DFT results

Crystal  Symmetry  Case  Theory  Calculated band gap [eV]  experiment
(110)-oriented tetragonal La2Ni2O5 surface  #84  film 9.3 angstroms in thickness  PBEsol+U  1.6  -
(100)-oriented tetragonal CdSnWO6 surface  #102  film 7.3 angstroms in thickness  DFT-PBEsol  2.3  -
GdSI  Pmmn  sheet, 2 layers  HSEsol  3.3  -
(001)-oriented bct tin surface  #139  film 16.9 angstroms in thickness  WC  0.0  bulk Sn (α (gray tin)): band gap 0.0 eV
(10-10)-oriented hexagonal tin arsenide surface  #194  film 6.9 angstroms in thickness  DFT-r2SCAN  0.0  -
rhombohedral Ba2NiP  #160  -  DFT-HSE06  0.0  -
tetragonal LaAu2Ag2  #139  -  HISS  0.0  -
Sc2ZrGa2  -  slab cut parallel to the (101) plane, ≈12-Å-thick layer with the outermost Ga substituted by Sn, indices in the ordered crystal's lattice basis  DFT-HSE06  0.0  -
monoclinic Ba3Al2GeSi  #15  -  DFT (LDA)  0.0  -
(100)-oriented orthorhombic BaAuSn surface  #44  film 9.9 angstroms in thickness  DFT-PBEsol  0.0  -
tetragonal Rb2PdH2  #139  -  evGW0@PBEsol  2.1  -
Nb2Cu  I4/mcm  (100) surface, 12.5 Å film  DFT-PBEsol  0.0  -
(100)-oriented tetragonal LaAg2Al2 surface  #139  film 4.5 angstroms in thickness  HSE12s  0.0  -
(010)-oriented orthorhombic MgCd2SSe2 surface  #71  film 11.0 angstroms in thickness  HSEsol  1.4  -
γ-InSe  R3m  sheet, 3 layers  HSE06+D3  1.6  InSe (gamma, layered, R3m): optical gap 1.55 eV (few layers, 4 layers, 300 K, photoluminescence)
orthorhombic Hf4NbMoN6  #38  -  AM05  0.0  -
(001)-oriented tetragonal Ti2GeO6 surface  #136  film 4.4 angstroms in thickness  HISS  3.7  -
orthorhombic ScNbB3  #63  -  DFT-r2SCAN  0.0  -
(001)-oriented tetragonal CaMg4Au2 surface  #136  film 11.1 angstroms in thickness  DFT-r2SCAN  0.0  -
VNi2Te3  P21/m  sheet, 1 layer  HSE03  0.0  -
LiZnCl3  C2/m  sheet, 1 layer  vdW-DF-cx  4.8  -
orthorhombic Hf4Zn  #69  -  BEEF-vdW  0.0  -
BaSrSnS4  P21/m  -  mTASK  3.8  -
(001)-oriented monoclinic lanthanum diselenide surface  #14  film 12.6 angstroms in thickness  DFT-HSE06  1.8  LaSe2 (P21/c): band gap 1.06 eV (film, optical transmission)
SrCaZrPbO6  R3  -  DFT-r2SCAN  3.0  -
FeRu3Co2Ni2  Fmm2  -  DFT-HSE06  0.0  -
orthorhombic NbTa7Mo  #44  -  r²SCAN+D3(BJ)  0.0  -
CaZnO2  Pnma  (001) surface, 5.3 Å film  DFT-r2SCAN  2.9  -
monoclinic AcLaTl2Te3Se  #6  -  DFT-HSE06  1.8  -
monoclinic KSnFI2  #11  freestanding sheet, 2-layer  HSE06+D3  3.4  -
(001)-oriented tetragonal protactinium tetrachloride surface  #141  film 5.6 angstroms in thickness  DFT-HSE06  1.8  -
CeSi2  I41/amd  (110) surface, 10.0 Å film  DFT-HSE06  0.0  bulk CeSi2 (ThSi2 type, I41/amd): band gap 0 eV (a metal, no gap)